Simulation summary

Within EAM (force field), monoclinic CoFe intermetallic (space group #11) is found to have a volume of 11.4 Å³/atom. When CoFe (Pm-3m) is measured, the volume is 11.66 Å³/atom (diffraction). Within PET-MAD-S 1.6 (machine-learned potential), Zn4SeS3 (space group P-43m) is found to have a volume of 20.4 Å³/atom. monoclinic scandium gallium aluminum nitride (ScGa2Al3N6) (space group #8) was studied in PET-MAD-S 1.6 (machine-learned potential), where its volume equals 11.4 Å³/atom. Within Stillinger-Weber (force field), tetragonal Cd5 S2 Se2 Te1 (space group #119) is found to have a volume of 27.6 Å³/atom. tetragonal bismuth vanadate (space group #125) was studied in PBE+U, where its volume equals 13.0 Å³/atom. Experimentally, BiVO4 (Pbcn) has a volume of 13.44 Å³/atom (diffraction). cubic aluminum nitride (space group #225) was studied in PET-OMat-S (machine-learned potential), where its volume equals 8.4 Å³/atom. When AlN (P63mc) is measured, the volume is 10.43 Å³/atom (diffraction). PtCu3 (space group C2/m) was studied in PET-MAD-S 1.6 (machine-learned potential), where its volume equals 12.6 Å³/atom. hexagonal LaY intermetallic (space group #187) was studied in DFT (LDA), where its volume equals 31.3 Å³/atom. PtCuAl4 (space group I422) was studied in EAM (force field), where its volume equals 16.2 Å³/atom. Within DFT-PBEsol, rhombohedral indium scandium aluminum oxide (In2ScAlO6) (space group #146) is found to have a volume of 11.2 Å³/atom. monoclinic Hg5 Se3 Te3 Zn1 (space group #8) was studied in DFT-r2SCAN, where its volume equals 31.4 Å³/atom. tetragonal strontium hafnate was studied in rSCAN, where its volume equals 13.5 Å³/atom. Within DFT-PBE, monoclinic ordered ReSi0.5Ge0.5 (space group #4) is found to have a volume of 14.4 Å³/atom. Al6N3AsP2 (space group P31m) was studied in DFT (LDA), where its volume equals 14.9 Å³/atom. Within DFT-PBEsol, Cs4SnTe2S2 (space group Cmm2) is found to have a volume of 42.9 Å³/atom. tetragonal Cl1 Cs1 I1 K1 (space group #123) was studied in DFT-PBEsol, where its volume equals 45.2 Å³/atom. Within MACE-MPA-0+D3(BJ) (machine-learned potential), triclinic S5 Se1 (space group #1) (remark: doubtful: it relaxed to a cell whose proportions differ from the given one's by over 8%) is found to have a volume of 27.3 Å³/atom. Within DFT-PBEsol, Ta2VC3 (space group Immm) is found to have a volume of 10.3 Å³/atom. defect stannite zinc indium selenide was studied in MACE-MPA-0 (machine-learned potential), where its volume equals 28.8 Å³/atom. Measurements on ZnIn2Se4 (I-4) find a volume of 26.60 Å³/atom (diffraction). hexagonal niobium disulfide (space group #194) was studied in PBE+D3(BJ), where its volume equals 18.1 Å³/atom. orthorhombic zirconium (space group #63) was studied in DFT-PBE, where its volume equals 23.4 Å³/atom. As measured, Zr (Im-3m) has a volume of 23.72 Å³/atom (diffraction). Within DFT-PBEsol, hexagonal strontium copper antimonide (SrCuSb) (space group #194) is found to have a volume of 25.3 Å³/atom. Within DFT-PBEsol, rhombohedral As4 Bi3 Ga4 In4 Sb1 (space group #160) is found to have a volume of 29.5 Å³/atom. RuNiSi2 (space group Pmn21) was studied in DFT-PBE, where its volume equals 13.0 Å³/atom. zinc-blende tin carbide (space group #216) was studied in DFT-PBE, where its volume equals 16.6 Å³/atom. monoclinic ordered Sn0.125Si0.375Ge0.5 (space group #8) was studied in GFN1-xTB (tight binding), where its volume equals 24.1 Å³/atom. Within PET-OMat-S (machine-learned potential), orthorhombic indium gallium antimonide (In2GaSb3) (space group #44) is found to have a volume of 34.3 Å³/atom. Ag3BiSe3 (space group R3c) was studied in PET-OMAD-S+D3(BJ) (machine-learned potential), where its volume equals 21.5 Å³/atom. tetragonal strontium hafnium ruthenium oxide (Sr2HfRuO6) (space group #87) was studied in MACE-MPA-0 (machine-learned potential), where its volume equals 13.3 Å³/atom. Cd2TeSe (space group P-4m2) was studied in DFT-PBE, where its volume equals 32.9 Å³/atom. Within DFT-PBE, orthorhombic titanium molybdenum cobalt silicide (TiMoCo2Si2) (space group #31) is found to have a volume of 12.7 Å³/atom. rhombohedral ZnAl intermetallic (space group #166) was studied in DFT-PBE, where its volume equals 15.8 Å³/atom.